{"compound": "CuAgIrRh", "space_group": "P3m1, trigonal", "method": "DFT-PBEsol", "theoretical E_g [eV]": 0.00}
{"compound": "rock-salt CaTe", "space_group": "Fm-3m", "experiment": "optical gap = 4.1 eV", "method": "DFT-HSE06", "theoretical E_g [eV]": 2.25}